{"formula": "γ-Si3N4", "sg": "Fd-3m", "xc": "HSE", "formation energy per atom [eV per atom]": -1.0, "expt.": "formation enthalpy = -776 kJ/mol (powder, oxide melt drop solution calorimetry)"}
{"formula": "CaPb2S4Sr", "sg": "P4/nmm", "xc": "r²SCAN", "formation energy per atom [eV per atom]": -1.6}